crystal	space group	case	functional	remark	result	observed
BaSrSn4O6	#38	-	r2SCAN meta-GGA	-	harmonic average of the effective mass of holes over crystal directions 0.309 m0	-
Na2CdBr4	#65	-0.75% uniaxial strain along [001]	mTASK	doubtful	harmonic average of the effective mass of holes over crystal directions 1.894 m0	-
YAuOS	Cmme	+2% biaxial strain in the (001) plane	OFR2	-	harmonic average of the effective mass of holes over crystal directions 0.362 m0; strain-induced change in total energy 6.470 meV per atom; average in-plane stress (tensile positive) 2.976 GPa	-
BS	Fmm2	on the lattice of BSe	r²SCAN+rVV10	-	harmonic average of the effective mass of holes over crystal directions 1.082 m0; median ħω of optical transitions 6.888 eV	unstrained BS (R-3m): hole mass = 0.93 m_e (in the basal plane, 295 K, micro-ARPES)
carbon dioxide (CO2)	#136	at 3 GPa	rVV10	doubtful: two programs disagree under rVV10	harmonic average of the effective mass of holes over crystal directions 2.247 m0	-
HfSnS4	#164	-	MGGAC	-	harmonic average of the effective mass of holes over crystal directions 1.214 m0	-
YScTl2Se4	#2	P-1 order	DFT (PBEsol)	-	harmonic average of the effective mass of holes over crystal directions 0.217 m0; total-energy difference E − E(ordered P2/m) -2.623 meV per atom	-
InAl3P4	#38	-	GLLB-SC	-	harmonic average of the effective mass of holes over crystal directions 0.355 m0	-
GaAl5P5N	#156	-	MS1	-	harmonic average of the effective mass of holes over crystal directions 0.378 m0	-
Al3N2P	#36	on the lattice of Ga3N2P	HSE06 hybrid DFT	doubtful	harmonic average of the effective mass of holes over crystal directions 2.084 m0	-
BeZnHg4S2Se4	#8	-	r2SCAN meta-GGA	-	harmonic average of the effective mass of holes over crystal directions 0.147 m0	-
BiSe2	C2/m	+1.5% biaxial strain in the (001) plane, other dimensions held	r²SCAN+D3(BJ)	-	harmonic average of the effective mass of holes over crystal directions 0.248 m0; strain-induced change in total energy 4.121 meV per atom; average in-plane stress (tensile positive) 1.594 GPa	-
Be3Zn3SeTe5	P3m1	-	DFT (PBEsol)	-	harmonic average of the effective mass of holes over crystal directions 0.322 m0; Hill shear modulus 30.68 GPa; isotropic Young's modulus in the Voigt–Reuss–Hill (VRH) scheme 77.97 GPa; elastic stiffness constant C11 99.03 GPa; elastic stiffness constant C12 36.94 GPa	-
C8H4Cl2N2	#15	at 1 GPa	r²SCAN+D3(BJ)	-	harmonic average of the effective mass of holes over crystal directions 1.651 m0	-
Sr4SeTe3	#65	+2.4% uniaxial strain along [100], other dimensions held	GLLB-SC	-	harmonic average of the effective mass of holes over crystal directions 0.497 m0	-
Hf2FePdP2	P-4m2	-	MS1	-	harmonic average of the effective mass of holes over crystal directions 0.807 m0	-
Cd2Be3Se5	I-4m2	-	MS0	-	harmonic average of the effective mass of holes over crystal directions 0.389 m0	-
C28H14S2	#2	-	PBEsol+D3(BJ)	-	harmonic average of the effective mass of holes over crystal directions 2.676 m0	-
SbAs3Se6	#11	-0.8% uniaxial strain along [100]	rev-vdW-DF2	-	harmonic average of the effective mass of holes over crystal directions 0.498 m0; strain-induced change in total energy 0.191 meV per atom; uniaxial stress (+ tensile, − compressive) -0.283 GPa	-
CeNF	#166	+1.8% shear strain between [1-100] and [0001]	HSE06 hybrid DFT	doubtful	harmonic average of the effective mass of holes over crystal directions 1.200 m0	-
Mg2Be4Se3Te3	P3m1	on the lattice of Cd2Be4Se3Te3	rSCAN	-	harmonic average of the effective mass of holes over crystal directions 0.476 m0	-
Mg4SnSe5	#166	+3.38% shear strain between [0001] and [11-20]	DFT (PBEsol)	-	harmonic average of the effective mass of holes over crystal directions 0.561 m0; strain-induced change in total energy 3.318 meV per atom; shear component of the stress tensor 1.459 GPa	-
LiC2S2	C2/m	-	BLYP+D3	-	harmonic average of the effective mass of holes over crystal directions 0.860 m0	-
Ca2LuSbO6	#12	-	PBEsol+D3	-	harmonic average of the effective mass of holes over crystal directions 1.612 m0	-